Relaxed structures from a DFT study of Hf on C's site in SiC (F-43m)

They can include metastable forms and reference structures, such as a clean host or a free molecule. Learned potentials proposed many of the starting structures, and made any amorphous part.

A periodic cell (C35HfSi36, charge -1, atomic moments summing to 0.4 μB), relaxed in r2SCAN with forces of up to 0.63 eV/Å left:
72
Lattice="0 -4.3567 8.7134 8.7134 0 4.3567 -4.3567 8.7134 0" pbc="T T T"
C -1.086 3.283 1.086
Si 0.077 2.085 2.085
Si -2.167 4.345 2.188
Si 2.166 4.368 2.189
Si -0.031 6.535 2.193
Si 2.326 -0.116 2.561
C 1.099 3.262 3.248
C -1.079 1.093 3.285
C -1.095 5.43 3.287
C 3.245 5.419 3.282
C 1.051 7.623 3.277
C 1.068 -1.174 3.402
C 3.359 1.141 3.4
Si 0.005 4.336 4.346
Si -0.02 0.016 4.381
Si 4.407 0.008 4.42
Si -2.165 2.184 4.355
Si 2.179 2.226 4.37
Si 6.54 2.211 4.368
Si 4.339 4.359 4.371
Si -2.168 6.488 4.42
Si 2.15 6.505 4.354
C 1.08 1.139 5.426
C -1.092 3.272 5.443
C 3.273 -1.08 5.459
C 5.492 1.099 5.481
C 3.264 3.288 5.476
C -3.294 5.426 5.474
C 1.066 5.432 5.452
C 5.428 5.437 5.475
C 3.219 7.553 5.519
Si 4.35 -2.172 6.542
Si -0.006 -2.149 6.528
Si 2.182 0.068 6.484
Si -0.018 2.197 6.536
Si 4.369 2.197 6.543
Si -2.193 4.353 6.496
Si 6.561 0.012 6.57
Si 2.163 4.371 6.552
Si 4.361 6.526 6.576
C 1.06 -0.964 7.53
C 5.442 -1.082 7.626
C -1.106 1.106 7.623
C 3.267 1.113 7.611
C -3.274 3.192 7.568
C 1.051 3.283 7.632
C 5.452 3.274 7.634
C 3.25 5.448 7.646
C -1.114 5.468 7.609
Si 2.325 -1.805 8.578
Si 6.519 -2.164 8.723
Si -0.022 0.024 8.717
Si 4.397 0.063 8.705
Si -2.203 2.127 8.734
Si 2.152 2.186 8.697
Si -0.025 4.383 8.731
Si 4.338 4.351 8.711
Hf 1.456 -3.912 9.158
C 5.4 -3.25 9.795
C 7.601 -1.072 9.812
C 3.351 -0.958 9.832
C 1.075 1.101 9.806
C 5.452 1.125 9.799
C -1.112 3.26 9.831
C 3.233 3.266 9.761
Si 4.343 -2.155 10.902
Si 6.513 0.018 10.897
Si 4.295 2.167 10.873
Si 2.132 4.344 10.859
C 7.549 -3.201 11.902
C 5.437 -1.07 11.995
Si 3.798 3.922 12.63

A periodic cell (C35HfSi36, charge +1, atomic moments summing to 0.7 μB), relaxed in r2SCAN with forces of up to 0.52 eV/Å left:
72
Lattice="0 -4.3567 8.7134 8.7134 0 4.3567 -4.3567 8.7134 0" pbc="T T T"
C -1.081 3.274 1.084
Si 0.081 2.105 2.112
Si -2.165 4.341 2.187
Si 2.163 4.37 2.194
Si -0.018 6.528 2.199
Si 2.36 -0.16 2.598
C -1.079 1.094 3.28
C 1.097 3.267 3.256
C -1.094 5.434 3.283
C 3.247 5.433 3.284
C 1.081 7.627 3.276
C 1.053 -1.17 3.384
C 3.358 1.148 3.379
Si -2.167 2.189 4.349
Si -0.004 4.335 4.347
Si -0.025 0.019 4.38
Si 4.411 0.013 4.416
Si 2.177 2.229 4.37
Si 6.533 2.208 4.377
Si 4.342 4.357 4.371
Si -2.172 6.488 4.411
Si 2.123 6.472 4.371
C 1.08 1.138 5.423
C -1.097 3.274 5.449
C 3.268 -1.079 5.45
C 5.481 1.103 5.483
C 3.263 3.288 5.471
C -3.292 5.429 5.472
C 1.051 5.428 5.467
C 5.434 5.437 5.47
C 3.217 7.563 5.501
Si -0.008 -2.151 6.52
Si 4.345 -2.16 6.547
Si 2.177 0.07 6.482
Si -0.015 2.197 6.534
Si 4.364 2.2 6.546
Si -2.202 4.349 6.492
Si 6.548 0.02 6.569
Si 2.166 4.365 6.553
Si 4.357 6.513 6.569
C 1.048 -0.969 7.529
C 5.443 -1.084 7.624
C -1.105 1.113 7.623
C 3.264 1.109 7.615
C -3.303 3.201 7.577
C 1.057 3.278 7.63
C 5.449 3.277 7.633
C 3.249 5.448 7.643
C -1.134 5.47 7.637
Si 2.322 -1.776 8.561
Si 6.526 -2.158 8.714
Si -0.026 0.025 8.716
Si 4.397 0.055 8.7
Si -2.207 2.12 8.728
Si 2.155 2.18 8.702
Si 0 4.373 8.717
Si 4.342 4.352 8.708
Hf 1.489 -3.915 9.184
C 5.402 -3.241 9.787
C 7.601 -1.074 9.812
C 3.346 -0.974 9.836
C 1.075 1.1 9.805
C 5.459 1.117 9.792
C -1.117 3.274 9.831
C 3.237 3.269 9.774
Si 4.312 2.143 10.848
Si 2.116 4.359 10.831
Si 4.361 -2.142 10.909
Si 6.519 0.016 10.897
C 7.557 -3.217 11.919
C 5.445 -1.068 11.996
Si 3.803 3.936 12.648

A periodic cell (C35HfSi36, charge +4), relaxed in r2SCAN with forces of up to 0.36 eV/Å left:
72
Lattice="0 -4.3567 8.7134 8.7134 0 4.3567 -4.3567 8.7134 0" pbc="T T T"
C -1.201 3.362 1.048
Hf 1.858 1.691 1.869
Si -0.441 2.249 2.238
Si -2.252 4.417 2.177
Si 0.092 6.477 2.189
Si 2.609 -0.577 2.611
C 1.074 3.22 3.226
C 1.054 -1.096 3.304
C 3.339 1.044 3.325
C 3.269 5.446 3.261
C -1.093 5.461 3.262
C 1.119 7.621 3.267
C -1.209 1.064 3.35
Si 6.505 2.199 4.334
Si -0.031 0.029 4.391
Si 4.457 -0.032 4.438
Si -0.017 4.357 4.366
Si 4.351 4.368 4.354
Si 2.213 6.543 4.358
Si 2.191 2.185 4.477
Si -2.171 6.473 4.453
C 1.071 1.115 5.44
C -1.098 3.26 5.432
C 1.13 5.431 5.398
C 5.412 5.485 5.437
C 3.281 -1.09 5.456
C 5.466 1.113 5.467
C 3.285 3.28 5.455
C -3.295 5.435 5.465
C 3.282 7.673 5.458
Si -0.044 -2.156 6.501
Si 2.182 0.055 6.498
Si -0.016 2.198 6.544
Si -2.182 4.332 6.516
Si 2.187 4.367 6.536
Si 0.061 6.517 6.489
Si 4.329 6.543 6.519
Si 6.511 -0.016 6.551
Si 4.367 2.192 6.552
C 1.041 -1.009 7.517
C -1.009 5.402 7.517
C 5.432 -1.104 7.619
C -1.11 1.109 7.615
C 3.265 1.095 7.616
C -3.267 3.31 7.646
C 1.096 3.27 7.613
C 5.434 3.29 7.632
C 3.264 5.46 7.616
Si 2.257 -2.097 8.289
Si 0.001 -4.257 8.722
Si 6.544 -2.168 8.694
Si -0.027 0.022 8.683
Si 4.359 0.007 8.682
Si -2.207 2.179 8.701
Si 2.194 2.199 8.694
Si 0.046 4.368 8.69
Si 4.333 4.365 8.71
Si 6.462 2.191 8.76
C 5.475 -3.275 9.786
C 3.24 -1.153 9.768
C 7.597 -1.071 9.788
C 1.1 1.075 9.764
C 5.391 1.085 9.83
C -1.049 3.248 9.774
C 3.264 3.273 9.804
Si 4.489 -2.19 10.882
Si 6.521 0.022 10.883
Si 2.183 0.071 10.866
Si 4.344 2.202 10.898
Si 2.206 4.364 10.889
C 7.61 -3.221 11.976
C 5.431 -1.068 11.975

A periodic cell (C71HfSi72, charge +4), relaxed in r2SCAN:
144
Lattice="-8.7134 -6.535 6.535 -8.7134 -6.535 -6.535 8.7134 -6.535 6.535" pbc="T T T"
C -9.775 -7.577 -5.422
Si -6.085 -7.132 -3.902
C -9.793 -9.794 -3.265
C -5.448 -9.791 -3.263
C -7.652 -7.632 -3.222
C -5.37 -5.496 -3.186
Si -10.889 -8.709 -2.18
Si -6.519 -8.79 -2.068
Si -4.251 -6.572 -2.067
C -11.972 -9.812 -1.094
C -7.644 -9.825 -1.06
C -3.283 -9.798 -1.098
C -9.811 -7.631 -1.073
C -5.438 -7.629 -1.061
C -3.229 -5.425 -1.053
Si 0.014 -12.976 0.015
Si -10.862 -10.883 -0.012
Si -6.531 -10.911 0.018
Si -2.224 -10.891 -0.021
Si -8.721 -8.712 0.023
Si -4.347 -8.73 0.029
Si -6.534 -6.541 0.042
Si -2.152 -6.534 0.025
Si -4.333 -4.346 0.034
Si -2.158 -2.156 0.003
C -5.447 -14.154 1.089
C -11.944 -11.991 1.081
C -7.627 -11.98 1.089
C -3.274 -11.981 1.094
C -9.802 -9.802 1.1
C -5.447 -9.813 1.093
C -1.193 -9.734 1.056
C -7.623 -7.632 1.099
C -3.284 -7.6 1.088
C 1.08 -7.63 1.084
C -5.443 -5.434 1.094
C -1.066 -5.441 1.09
C 1.095 -3.256 1.098
C -3.244 -3.248 1.095
Hf 1.877 -11.379 1.877
Si -8.711 -15.241 2.172
Si -10.853 -13.073 2.184
Si -6.535 -13.056 2.171
Si -2.227 -13.094 2.192
Si -12.917 -10.904 2.194
Si -8.705 -10.886 2.187
Si -4.365 -10.896 2.189
Si -0.424 -10.849 2.246
Si -10.874 -8.704 2.185
Si -6.533 -8.726 2.18
Si -2.236 -8.666 2.196
Si 2.167 -8.644 2.173
Si -8.712 -6.54 2.181
Si -4.358 -6.523 2.177
Si -0.001 -6.527 2.185
Si 2.165 -4.362 2.179
Si -2.152 -4.348 2.165
Si -0.01 -2.186 2.167
C -7.629 -14.134 3.244
C -5.439 -7.635 3.25
C -3.227 -5.446 3.234
C -11.957 -14.163 3.281
C -3.287 -14.172 3.28
C -9.796 -11.975 3.277
C -5.45 -11.98 3.275
C 1.077 -9.874 3.258
C -11.957 -9.794 3.294
C -7.623 -9.793 3.281
C -3.281 -9.8 3.281
C -9.797 -7.615 3.278
C -1.085 -7.631 3.265
C 3.268 -7.641 3.276
C 1.092 -5.447 3.273
C -1.211 -12.019 3.367
Si -6.529 -15.199 4.297
Si -6.526 -6.558 4.308
Si -4.292 -4.345 4.284
Si -10.871 -15.266 4.372
Si -8.704 -13.063 4.357
Si -4.369 -13.069 4.363
Si -0.032 -13.059 4.414
Si -10.852 -10.883 4.38
Si -6.537 -10.889 4.359
Si -2.254 -10.885 4.425
Si -8.705 -8.694 4.37
Si -4.369 -8.71 4.361
Si -0.032 -8.713 4.376
Si 4.37 -8.709 4.374
Si -2.168 -6.528 4.351
Si 2.169 -6.536 4.365
Si -0.004 -4.364 4.354
Si 4.36 -4.372 4.368
Si 2.188 -10.905 4.514
C -7.663 -16.27 5.343
C -5.351 -5.482 5.322
C -9.805 -18.479 5.444
C -9.799 -14.155 5.447
C -7.62 -11.979 5.449
C -3.258 -7.626 5.44
C 1.088 -7.642 5.437
C 3.263 -5.452 5.444
C -1.082 -5.448 5.442
C -5.457 -14.167 5.451
C -3.309 -11.99 5.484
C 1.076 -11.993 5.487
C -9.782 -9.783 5.462
C -5.454 -9.795 5.456
C -1.097 -9.815 5.456
C 3.288 -9.793 5.472
C -7.603 -7.577 5.472
C 5.454 -7.616 5.452
Si -6.478 -17.39 6.11
Si -8.725 -15.239 6.524
Si -4.343 -15.248 6.503
Si -6.538 -13.062 6.531
Si -2.197 -13.076 6.547
Si -8.7 -10.89 6.535
Si -4.388 -10.9 6.545
Si -6.553 -8.721 6.525
Si -2.17 -8.705 6.533
Si -4.306 -6.52 6.507
Si 0.002 -6.534 6.534
Si 4.353 -6.537 6.538
Si -0.018 -10.887 6.569
Si 2.173 -8.702 6.555
C -5.465 -16.41 7.616
C -3.285 -14.181 7.635
C -5.46 -11.984 7.642
C -1.098 -11.995 7.63
C -3.252 -9.826 7.606
C 1.086 -9.8 7.628
C -5.409 -7.629 7.598
C -1.086 -7.624 7.621
Si -4.359 -13.072 8.714
Si -2.175 -10.911 8.715
Si 2.177 -10.885 8.712
Si -4.254 -8.789 8.737
Si 4.357 -8.708 8.707
C -3.274 -11.985 9.805
C 1.089 -11.979 9.796
C -1.102 -9.798 9.781
C 3.273 -9.797 9.79
Si -0.027 -10.887 10.844
Si -2.175 -13.068 10.896

A periodic cell (C35HfSi36, charge -1, net moment 1 μB), relaxed in HSE06 with forces of up to 0.32 eV/Å left:
72
Lattice="0 -4.3567 8.7134 8.7134 0 4.3567 -4.3567 8.7134 0" pbc="T T T"
C -1.083 3.281 1.088
Si 0.08 2.083 2.084
Si -2.166 4.343 2.188
Si 2.165 4.37 2.19
Si -0.032 6.538 2.193
Si 2.322 -0.114 2.562
C 1.098 3.26 3.246
C -1.076 1.094 3.284
C -1.093 5.431 3.286
C 3.245 5.421 3.284
C 1.054 7.625 3.277
C 1.068 -1.176 3.404
C 3.36 1.141 3.399
Si 0.004 4.335 4.345
Si -0.019 0.017 4.382
Si 4.409 0.009 4.421
Si -2.164 2.183 4.355
Si 2.179 2.227 4.369
Si 6.541 2.211 4.37
Si 4.34 4.358 4.372
Si -2.167 6.486 4.421
Si 2.145 6.502 4.36
C 1.081 1.14 5.425
C -1.092 3.271 5.445
C 3.273 -1.08 5.458
C 5.493 1.099 5.482
C 3.263 3.288 5.477
C -3.294 5.425 5.474
C 1.062 5.429 5.455
C 5.43 5.434 5.476
C 3.225 7.556 5.518
Si 4.347 -2.173 6.543
Si -0.004 -2.149 6.526
Si 2.183 0.069 6.482
Si -0.017 2.196 6.536
Si 4.368 2.197 6.543
Si -2.194 4.352 6.496
Si 6.563 0.013 6.569
Si 2.162 4.371 6.554
Si 4.364 6.525 6.576
C 1.06 -0.962 7.529
C 5.442 -1.082 7.623
C -1.106 1.106 7.624
C 3.266 1.112 7.612
C -3.275 3.191 7.57
C 1.05 3.283 7.633
C 5.451 3.274 7.634
C 3.251 5.449 7.646
C -1.121 5.468 7.613
Si 2.322 -1.804 8.581
Si 6.52 -2.163 8.722
Si -0.023 0.025 8.718
Si 4.398 0.063 8.703
Si -2.203 2.126 8.736
Si 2.152 2.186 8.698
Si -0.027 4.384 8.73
Si 4.338 4.352 8.711
Hf 1.461 -3.913 9.156
C 5.398 -3.246 9.792
C 7.601 -1.071 9.813
C 3.351 -0.956 9.832
C 1.073 1.103 9.807
C 5.454 1.123 9.797
C -1.116 3.266 9.831
C 3.234 3.267 9.762
Si 4.343 -2.154 10.901
Si 6.513 0.018 10.898
Si 4.298 2.161 10.869
Si 2.129 4.349 10.854
C 7.554 -3.201 11.905
C 5.437 -1.071 11.996
Si 3.79 3.909 12.617

A periodic cell (C35HfSi36, charge -1, net moment 1 μB), relaxed in DD-RSH-CAM with forces of up to 0.37 eV/Å left:
72
Lattice="0 -4.3567 8.7134 8.7134 0 4.3567 -4.3567 8.7134 0" pbc="T T T"
C -1.084 3.282 1.089
Si 0.077 2.085 2.085
Si -2.166 4.345 2.188
Si 2.164 4.368 2.189
Si -0.032 6.537 2.194
Si 2.316 -0.113 2.552
C 1.096 3.26 3.246
C -1.077 1.097 3.284
C -1.094 5.432 3.288
C 3.246 5.417 3.283
C 1.053 7.626 3.277
C 1.067 -1.174 3.403
C 3.354 1.14 3.394
Si 0.004 4.336 4.347
Si -0.021 0.017 4.382
Si 4.406 0.011 4.419
Si -2.165 2.183 4.357
Si 2.178 2.228 4.369
Si 6.543 2.209 4.372
Si 4.34 4.356 4.372
Si -2.167 6.488 4.421
Si 2.148 6.502 4.36
C 1.081 1.139 5.425
C -1.092 3.272 5.445
C 3.273 -1.079 5.458
C 5.49 1.099 5.482
C 3.263 3.288 5.477
C -3.293 5.427 5.473
C 1.065 5.433 5.455
C 5.429 5.434 5.476
C 3.233 7.564 5.518
Si 4.347 -2.171 6.544
Si -0.003 -2.149 6.526
Si 2.183 0.069 6.483
Si -0.018 2.197 6.536
Si 4.368 2.198 6.544
Si -2.194 4.354 6.495
Si 6.563 0.016 6.568
Si 2.163 4.371 6.554
Si 4.365 6.526 6.575
C 1.06 -0.963 7.529
C 5.444 -1.082 7.624
C -1.106 1.106 7.623
C 3.267 1.112 7.612
C -3.273 3.192 7.57
C 1.05 3.284 7.632
C 5.452 3.274 7.636
C -1.119 5.467 7.616
C 3.25 5.45 7.645
Si 2.318 -1.808 8.582
Si 6.521 -2.162 8.722
Si -0.023 0.024 8.717
Si 4.397 0.061 8.704
Si -2.203 2.125 8.736
Si 2.152 2.186 8.697
Si -0.025 4.384 8.731
Si 4.339 4.354 8.71
Hf 1.447 -3.915 9.165
C 5.402 -3.248 9.795
C 7.601 -1.072 9.813
C 3.35 -0.96 9.832
C 1.074 1.102 9.806
C 5.452 1.123 9.798
C -1.115 3.266 9.83
C 3.235 3.268 9.759
Si 4.344 -2.156 10.901
Si 6.514 0.017 10.898
Si 4.298 2.161 10.867
Si 2.132 4.349 10.855
C 7.564 -3.203 11.912
C 5.439 -1.073 11.996
Si 3.792 3.899 12.608
